vacancy-ordered double perovskite Rb$_{2}$PdBr$_{6}$ (Fm$\bar{3}$m, #225) | r²SCAN+rVV10 | volume: 30.4 A^3/atom [observed: volume 27.94 Å³/atom (diffraction)]
BaRh2Si2 (I4/mmm) | r2SCAN | volume: 20.6 A^3/atom
LiYGe (P$\bar{6}$2m, #189) | r2SCAN | volume: 20.5 A^3/atom
CsPtAg (P4/mmm, #123) | r2SCAN | volume: 38.1 A^3/atom
MgV$_{2}$O$_{6}$ (C2/m, #12) | PBE | volume: 13.8 A^3/atom
MnWBr$_{5}$ (C222$_{1}$, #20) | r²SCAN+U+rVV10 | volume: 29.3 A^3/atom
Ni6BP2 (I4/mmm) | r2SCAN | volume: 10.9 A^3/atom
Ni2VSi (I4/mmm) | r2SCAN | volume: 11.4 A^3/atom
Ag$_{2}$PdTaSe$_{4}$ (I$\bar{4}$2m, #121) | PBE | volume: 26.3 A^3/atom
LiIr$_{2}$P$_{2}$ (P3$_{1}$21, #152) | r2SCAN | volume: 16.9 A^3/atom
Rb$_{3}$Ta$_{3}$O$_{6}$(BO$_{3}$)$_{2}$ (P$\bar{6}$2m, #189) | PBE | volume: 13.7 A^3/atom
alpha-quartz-type GaAsO4 (P3121) | r2SCAN | volume: 13.8 A^3/atom [observed: volume 13.61 Å³/atom (173 K, diffraction)]
FeCo5Ge4 (Cm) | PBE | volume: 13.1 A^3/atom
Zr$_{6}$Ti$_{7}$B$_{16}$ (Immm, #71) | r2SCAN | volume: 11.2 A^3/atom
Pb$_{2}$FeTaO$_{6}$ (P4/mmm, #123) | r²SCAN+U | volume: 13.0 A^3/atom
VCrAs2 (Pnnm) | r2SCAN | volume: 16.5 A^3/atom
La2MgO4 (I4/mmm) | r2SCAN | volume: 14.7 A^3/atom
hexagonal Be$_{3}$N$_{2}$ | PBE | volume: 6.9 A^3/atom [observed: Be3N2 (Ia-3): volume 6.75 Å³/atom (diffraction)]
MoN (P6$_{3}$/mmc, #194) | r2SCAN | volume: 10.1 A^3/atom [observed: MoN (P63mc): volume 10.01 Å³/atom (diffraction)]
NaCo2InS4 (P-3m1) | r²SCAN+rVV10 | volume: 19.4 A^3/atom
AcCuS$_{2}$ (P2$_{1}$/c, #14) | r2SCAN | volume: 22.9 A^3/atom
H$_{5}$O$_{2}$Cl (P2/m, #10) | optB86b-vdW | volume: 11.4 A^3/atom [observed: H5O2Cl (P21/c): volume 9.90 Å³/atom (diffraction)]
GeH (I2$_{1}$3, #199) | r2SCAN | volume: 16.6 A^3/atom
Rb3LiBe4As4 (P21/m) | r²SCAN+rVV10 | volume: 25.0 A^3/atom
CsRbNa$_{2}$O$_{2}$ (P4mm, #99) | r2SCAN | volume: 19.3 A^3/atom
Pd$_{3}$Se$_{5}$Cl (P$\bar{1}$, #2) | r²SCAN+rVV10 | volume: 21.9 A^3/atom
KLi2NbO4 (I-42m) | r2SCAN | volume: 13.3 A^3/atom
Fe$_{4}$As$_{3}$P (Pm, #6) | r2SCAN | volume: 13.3 A^3/atom
MnRh$_{3}$C (Pm$\bar{3}$m, #221) | r2SCAN | volume: 13.1 A^3/atom
LuCuSe$_{2}$ (P3m1, #156) | r2SCAN | volume: 22.2 A^3/atom
BaPdCl4 (Pbcn) | r²SCAN+rVV10 | volume: 26.5 A^3/atom [observed: volume 27.02 Å³/atom (diffraction)]
Rb$_{2}$CoCl$_{4}$F$_{2}$ (I4/mmm, #139) | r²SCAN+rVV10 | volume: 23.3 A^3/atom